Ag6Si2O7 (C2/m): theory against experiment

### Volume
| source | value | notes |
|---|---|---|
| experiment | 14.11 Å³/atom | diffraction |
| MACE-MPA-0 (machine-learned potential) | 15.02 Å³/atom | calculated |
| DFT (PBEsol) | 13.9 Å³/atom | calculated |
| DFT (r2SCAN) | 14.21 Å³/atom | calculated |